SrHfP$_{2}$O$_{8}$ (P-3m1, #164) / BEEF-vdW / harmonic mean of the directional hole effective masses 2.251 m_e
TeSeO$_{4}$ (Ima2, #46), (100) in-plane biaxial strain of -4.5%, no out-of-plane cell relaxation / DFT-r2SCAN / harmonic mean of the directional hole effective masses 1.337 m_e / energy relative to the unstrained structure 18.71 meV per atom / average in-plane stress (σ$_{xx}$ + σ$_{yy}$)/2 (tensile > 0) -4.452 GPa
2H-WS2 (P63/mmc), +3.6% shear strain between [11-20] and [1-100] / MVS / harmonic mean of the directional hole effective masses 0.675 m_e; vs expt.: WS2 (single layer, P63/mmc): hole mass = 0.4 m_e (monolayer, film, 110 K, ARPES)
Cs$_{3}$SbF$_{6}$ (R3, #146), in the Rb$_{3}$SbF$_{6}$ lattice / DFT-HSE06 (remark: doubtful) / harmonic mean of the directional hole effective masses 4.039 m_e